Calculated properties

Task: estimate the MACE-MPA-0 (machine-learned potential) result for YTiAu₂Ge₂ (P3m1).
Answer: C44 50.08 GPa, Poisson's ratio (Voigt–Reuss–Hill average) 0.316, longitudinal wave velocity of the polycrystalline aggregate 3.849 km/s, S-wave velocity of the polycrystalline material 1.995 km/s and ΘD (elastic) 247.3 K

Task: estimate the LDA result for CsScS2 (P-3m1) (remark: without LO-TO splitting).
Answer: highest phonon wavenumber at q = 0 (without LO–TO splitting) 331 cm^-1

Task: estimate the r2SCAN result for Au₃NbSeTe₃ (R3m).
Answer: εs 10

Task: estimate the PBEsol result for HfMnIrRh (F-43m).
Answer: formation energy from the elements -0.5 eV per atom

Task: estimate the HSE06 result for cubic SrTiO₃.
Answer: calculated energy band gap 3.3 eV
In experiments on it, the band gap is 3.2 eV (powder, photoelectrochemical photocurrent spectrum).

Q: What does LDA give for CuSnAsTe (R3m)?
A: The N(E) within ~0.2 eV of EF is 0.195 states/eV per atom and the average vF is 4.887 10⁵ m/s.

Q: What does GAM give for CdTlPSe (R3m)?
A: The C44 is 16.06 GPa, the Poisson's ratio (Voigt–Reuss–Hill average) is 0.282, the longitudinal wave velocity of the polycrystalline aggregate is 3.302 km/s, the S-wave velocity of the polycrystalline material is 1.819 km/s and the ΘD (elastic) is 193.8 K.

Q: What does SevenNet-0 (machine-learned potential) give for ordered Hg₀.₇₅Zn₀.₂₅S (R3m)?
A: The bulk modulus K is 50 GPa.

Q: What does rev-vdW-DF2 give for Sc₃Te₂Se (P-3m1) (-4.5% [0001] uniaxial strain)?
A: The N(E) within ~0.2 eV of EF is 0.725 states/eV per atom, the elastic strain energy is 8.228 meV/atom and the σ_uniaxial (tensile > 0) is -2.467 GPa.

Task: estimate the PBEsol result for In5P4As (I-4m2).
Answer: bulk modulus K 64 GPa

Q: What does PET-OMAD-S (machine-learned potential) give for TaNb₂N₃ (R32)?
A: The formation energy from the elements is -1.4 eV per atom.

Q: What does DD-r2SCANH give for CsCuO2 (Cmcm)?
A: The calculated energy band gap is 4.3 eV.

Q: What does HSE06 give for In₂Ga₅P₆Sb (R3m)?
A: The atomic volume is 23 Å³/atom.

Q: What does HSE06 give for La₂CuAuZn₄Sn₂ (Amm2)?
A: The atomic volume is 22 Å³/atom.

Q: What does GAM give for NaIrSe₂ (P-3m1) (remark: doubtful)?
A: The εs is 15.

Task: estimate the PBEsol+SOC result for FrInSe2 (R-3m).
Answer: atomic volume 30 Å³/atom

Q: What does LDA give for PdCu₃ (P6₃/mmc)?
A: The N(E) within ~0.2 eV of EF is 0.336 states/eV per atom.

Task: estimate the OFR2 result for TiCuZnAl (F-43m) (lattice fixed to that of TiPdZnAl).
Answer: N(E) within ~0.2 eV of EF 0.507 states/eV per atom and average vF 3.525 10⁵ m/s

Q: What does SCAN0 give for ScAl₂N₃ (Imm2)?
A: The calculated energy band gap is 4.7 eV.

Q: What does PBEsol give for ordered CdS₀.₇₅Se₀.₂₅ (I4/mmm) (+1% [100] uniaxial strain)?
A: The N(E) within ~0.2 eV of EF is 0.173 states/eV per atom, the elastic strain energy is 0.655 meV/atom and the σ_uniaxial (tensile > 0) is 1.023 GPa.

Task: estimate the r2SCAN result for Ti₃ReNi₂ (P4/mmm).
Answer: cell length a 3.091 Å, cell length c 8.769 Å, volumetric mass density 8.861 g/cm3, mean nearest-neighbour distance 2.612 Å, shortest Ni–X distance (X in the first shell) 2.584 Å and d_max from Ni to its first coordination shell 3.091 Å

Q: What does r2SCAN give for K4PtP2S8 (P-1)?
A: The calculated energy band gap is 2.3 eV.

Q: What does AM05 give for ordered Cd₀.₅Zn₀.₅S (P-4m2) (+0.8% [001] uniaxial strain)?
A: The calculated Eg^dir is 1.383 eV.

Task: estimate the r2SCAN result for V₄GaSi (P4/mmm).
Answer: N(E) within ~0.2 eV of EF 0.703 states/eV per atom